Calculated properties

Calculations on InN (indium nitride) with DFT (PBE) (remark: doubtful) yield a stiffness matrix element C44 of 46.52 GPa, a polycrystalline Poisson's ratio ν (Hill average) of 0.314, a theoretical Vickers hardness (H_v, empirical model) of 7.947 GPa, a speed of sound (longitudinal, polycrystalline) of 5.385 km s⁻¹, a polycrystalline transverse sound velocity of 2.803 km s⁻¹ and a Θ_D (elastic) of 370.8 K. In experiments on InN (P63mc), the Vickers hardness is 11.2 GPa and the Debye temperature is 660 K (298 K). In experiments on InN (P63mc), the C44 is 55 GPa (film, grazing-incidence inelastic x-ray scattering).

Calculations on hexagonal Zn2Ga2O5 [No. 194] with SevenNet-0 (machine-learned potential) yield a stiffness matrix element C44 of 45.80 GPa, a polycrystalline Poisson's ratio ν (Hill average) of 0.367, a speed of sound (longitudinal, polycrystalline) of 6.174 km s⁻¹, a polycrystalline transverse sound velocity of 2.827 km s⁻¹ and a Θ_D (elastic) of 421.6 K.

Calculations on Cu2HfVO4 [P4/mmm] with PET-OMat-S (machine-learned potential) yield a stiffness matrix element C44 of 18.15 GPa, a polycrystalline Poisson's ratio ν (Hill average) of 0.401, a speed of sound (longitudinal, polycrystalline) of 5.414 km s⁻¹, a polycrystalline transverse sound velocity of 2.204 km s⁻¹ and a Θ_D (elastic) of 338.0 K.

Calculations on tetragonal SI2 (sulfur diiodide) [No. 136] with rev-vdW-DF2 yield a stiffness matrix element C44 of 0.31 GPa.